| compound | symmetry | case | measured | theory | remark | top zone-centre optical mode [cm^-1] |
|---|---|---|---|---|---|---|
| MgAgAs-type PtLuSb | - | - | - | PW91 | without LO-TO splitting | 139 |
| trigonal ordered CdS0.5Se0.5 | No. 156 | [0001] axis strained uniaxially by +3% | - | DFT (PBE) | without LO-TO splitting | 239 |
| tetragonal AlCu2Se2 | No. 139 | - | - | PET-OMat-S (machine-learned potential) | without LO-TO splitting | 186 |
| tetragonal Cu3Se2 | No. 99 | - | - | DFT (PBEsol) | without LO-TO splitting | 239 |
| GeSi3O8 | Pmmm | - | - | DFT (PBE) | without LO-TO splitting | 890 |
| Fe7CoPtNi5 | P4mm | - | - | PET-OMat-S (machine-learned potential) | without LO-TO splitting | 279 |
| trigonal AlGaInAs3 | No. 156 | - | - | GFN1-xTB (tight binding) | without LO-TO splitting | 326 |
| rhombohedral Hg2AsBr | No. 160 | - | - | SevenNet-0 (machine-learned potential) | without LO-TO splitting | 169 |
| tetragonal TiBaO3 | - | [100] axis strained uniaxially by -2% | unstrained TiBaO3 (tetragonal perovskite, P4mm): highest zone-centre phonon = 520 cm⁻¹ (powder, 300 K, Raman spectroscopy) | DFT (r2SCAN) | without LO-TO splitting | 571 |
| trigonal ordered Cd0.5Hg0.5S0.5Se0.5 | No. 156 | [11-20] axis strained uniaxially by -1.5% | - | Stillinger-Weber (force field) | without LO-TO splitting | 360 |
| zinc-blende CdTe | - | +1.6% strain along [001], no Poisson relaxation | unstrained CdTe (F-43m): highest zone-centre phonon = 141 cm⁻¹ (Raman scattering) | DFT (PBE) | without LO-TO splitting | 128 |
| tetragonal Al2NiRh | No. 123 | under an applied pressure of 3 GPa | - | DFT (PBE) | without LO-TO splitting | 396 |